| Formula | Space group | System | Method | Remark | Result | measured |
|---|---|---|---|---|---|---|
| BaSrAgSb | F-43m | - | PBEsol | - | extinction coefficient at 193 nm 1.558; birefringence n∥ − n⊥ relative to the optic axis 0.000 | - |
| Zr2SOH2Br2 | Pm | - | rev-vdW-DF2 | without LO-TO splitting | maximum zone-center phonon frequency (no LO-TO splitting) 1560 1/cm | - |
| stannite copper zinc germanium selenide | - | P = 2 GPa | LDA | - | V/N 20 Å³/atom | Cu2ZnGeSe4 (I-42m) at ambient pressure: volume 21.73 Å³/atom (diffraction) |
| Cd5HgS3Te3 | Cm | +1.6% biaxial strain in the (001) plane, other dimensions held | Stillinger-Weber (force field) | - | energy relative to the unstrained structure 5.102 meV per atom; mean in-plane stress σ∥ (positive = tensile) 1.720 GPa | - |
| iron nickel antimonide FeNi6Sb | P4/mmm | - | LDA | - | net magnetic moment μ 0.6 Bohr magnetons per atom | - |
| In2CoNiBi2 intermetallic | R3m | - | MACE-MPA-0 (machine-learned potential) | - | stiffness matrix element C44 36.86 GPa; Poisson's ratio (Hill) 0.306; isotropic aggregate VP 3.272 km/s; aggregate shear-wave velocity VS 1.728 km/s; Debye temperature from elastic wave velocities 205.4 K | - |
| molybdenum iridium silicide MoIrSi | Pnma | - | HSE06 | - | calculated bandgap energy 0.0 eV | - |
| lead dioxide | I41/amd | +2% (100) biaxial strain | r2SCAN | - | c-axis lattice parameter 10.96 Å; crystal density 8.078 g/cm3; mean distance to the closest neighbouring atom 2.164 Å; shortest center-to-vertex distance in the O coordination polyhedron 2.160 Å; longest O–neighbour distance in the first coordination sphere 2.217 Å; lattice strain Δd/d0 of the (100) planes -1.589 % | unstrained PbO2 (phase not stated): density 9375 kg/m³ (tetragonal) |